Calculated properties

Calculations on Pt₂NiGa [P4/mmm, #123] (applied [001]–[100] shear of +2.25%) with MACE-MPA-0 (machine-learned potential) (remark: without LO-TO splitting) yield a top zone-centre optical mode of 209 cm^-1.
Calculations on SnGe₅Se₅Te [P3m1, #156] (at 1 GPa) with DFT (PBEsol) (remark: without LO-TO splitting) yield a top zone-centre optical mode of 192 cm^-1.
Calculations on In4BiSb3 [I4mm] with r2SCAN meta-GGA (remark: without LO-TO splitting) yield a top zone-centre optical mode of 157 cm^-1.
With r2SCAN meta-GGA, we obtain for ordered Mg₀.₅Cd₀.₅PbSb₂ [I4̄, #82] (remark: without LO-TO splitting) a top zone-centre optical mode of 255 cm^-1.
With DFT (PBEsol), we obtain for VMoNbC3 [Imm2] (remark: without LO-TO splitting) a top zone-centre optical mode of 662 cm^-1.
Calculations on ThCr2Si2-type LaCo₂P₂ [I4/mmm, #139] (at 6 GPa) with DFT (PBEsol) (remark: without LO-TO splitting) yield a top zone-centre optical mode of 402 cm^-1. In experiments on LaCo2P2 (I4/mmm) at ambient pressure, the highest zone-centre phonon is 347.6 cm⁻¹ (single crystal, Raman).
With r2SCAN meta-GGA, we obtain for AlB₄N₄P [R3m, #160] (remark: without LO-TO splitting) a top zone-centre optical mode of 1156 cm^-1.
Calculations on Hf₄GeC₂P [P6̄m2, #187] with DFT (PBEsol) (remark: without LO-TO splitting) yield a top zone-centre optical mode of 566 cm^-1.
With rVV10, we obtain for cinnabar-type HgSe [P3₂21, #154] ((112̄0) biaxial strain, ε = +3%) (remark: without LO-TO splitting) a top zone-centre optical mode of 200 cm^-1. In experiments on unstrained HgSe (F-43m), the highest zone-centre phonon is 133 cm⁻¹ (90 K, Raman scattering).
Calculations on CaMgO₂ [Pmmn, #59] ((001) biaxial strain, ε = +1.6%) with r2SCAN meta-GGA (remark: without LO-TO splitting) yield a top zone-centre optical mode of 537 cm^-1.
With r2SCAN+D3(BJ), we obtain for ordered In₁.₅Al₀.₅Se₃ [Cm, #8] (remark: without LO-TO splitting) a top zone-centre optical mode of 443 cm^-1.
With HSE06 hybrid DFT, we obtain for ordered Mg₀.₅Hg₀.₅S [P3m1, #156] (remark: without LO-TO splitting) a top zone-centre optical mode of 360 cm^-1.
Calculations on KAuTe₂ [P4/mbm, #127] with DFT (PBEsol) (remark: without LO-TO splitting) yield a top zone-centre optical mode of 183 cm^-1.
Calculations on Sr₂ZrSnO₆ [C2/m, #12] with MACE-MPA-0 (machine-learned potential) (remark: without LO-TO splitting) yield a top zone-centre optical mode of 716 cm^-1.
With PET-OMat-S (machine-learned potential), we obtain for ReAlPb [I4mm] (remark: without LO-TO splitting) a top zone-centre optical mode of 305 cm^-1.
With PET-OMAD-S (machine-learned potential), we obtain for Cu₂HgGeS₂Se₂ [Fmm2, #42] (remark: without LO-TO splitting) a top zone-centre optical mode of 327 cm^-1.
With DFT (PBEsol), we obtain for cubic GaSb ((110) biaxial strain, ε = +1.5%) (remark: without LO-TO splitting) a top zone-centre optical mode of 216 cm^-1. When GaSb (F-43m) is measured, the highest zone-centre phonon is 226 cm⁻¹ (by Raman scattering, on a bulk sample).
With SevenNet-0 (machine-learned potential), we obtain for C15 NbCo2 [Fd-3m] (+3% uniaxial strain along [111], other dimensions held) (remark: without LO-TO splitting) a top zone-centre optical mode of 272 cm^-1.
Calculations on K₂CdSiS₃Te [Cm, #8] with PET-MAD-S 1.6 (machine-learned potential) (remark: without LO-TO splitting) yield a top zone-centre optical mode of 514 cm^-1.
With DFT (PBEsol), we obtain for In₃NPAs [Imm2, #44] (remark: without LO-TO splitting) a top zone-centre optical mode of 398 cm^-1.
With HSE06 hybrid DFT, we obtain for LaRh₂Zn₄ [I4/mmm, #139] (remark: without LO-TO splitting) a top zone-centre optical mode of 240 cm^-1.
With WC, we obtain for ZnTe [P6₄22, #181] ((112̄0) biaxial strain, ε = +2.4%) (remark: without LO-TO splitting) a top zone-centre optical mode of 202 cm^-1. In experiments on unstrained ZnTe (zinc blende, F-43m), the highest zone-centre phonon is 177 cm⁻¹ (single crystal, 300 K, off-resonance Raman).
With DFT (PBEsol), we obtain for V₃WSi₂ [Fmm2, #42] (remark: without LO-TO splitting) a top zone-centre optical mode of 522 cm^-1.
With vdW-DF3-opt1, we obtain for layered hexagonal MgMoN₂ (+4.5% biaxial strain in (101̄0), no Poisson relaxation) (remark: without LO-TO splitting) a top zone-centre optical mode of 700 cm^-1.
Calculations on RbAg₂CuS₂ [I4/mmm, #139] with optB88-vdW (remark: without LO-TO splitting) yield a top zone-centre optical mode of 409 cm^-1.
Calculations on Lu₂YBiO₆ [R3, #146] with r2SCAN meta-GGA (remark: without LO-TO splitting) yield a top zone-centre optical mode of 614 cm^-1.
Calculations on ZrGeO₄ [I4₁/a, #88] (at 15 GPa) with DFT (PBEsol) (remark: without LO-TO splitting) yield a top zone-centre optical mode of 819 cm^-1. Experimentally, ZrGeO4 (I41/a) at ambient pressure has a highest zone-centre phonon of 802 cm⁻¹ (powder, Raman spectroscopy).
Calculations on Tl2Se [P-3m1] with vdW-DF3-opt1 (remark: without LO-TO splitting) yield a top zone-centre optical mode of 100 cm^-1.
Calculations on BeO₂ [Pa3̄, #205] ((001) biaxial strain, ε = +1%) with r2SCAN meta-GGA (remark: without LO-TO splitting) yield a top zone-centre optical mode of 958 cm^-1.
With optPBE-vdW, we obtain for rhombohedral graphite (C) [R-3m] (remark: doubtful: the k-mesh, or the interpolation on it, may be too coarse; without LO-TO splitting) a top zone-centre optical mode of 1543 cm^-1. As measured, C (diamond, Fd-3m) has a highest zone-centre phonon of 1332.3 cm⁻¹ (triply degenerate, only first-order mode, Raman).
Calculations on RuNi2AgAl4 [P4/mmm] with SevenNet-0 (machine-learned potential) (remark: without LO-TO splitting) yield a top zone-centre optical mode of 341 cm^-1.
With r2SCAN meta-GGA, we obtain for In₅AlAs₆ [P3m1, #156] (ε_[11̄00] = -1.5%, uniaxial) (remark: without LO-TO splitting) a top zone-centre optical mode of 357 cm^-1.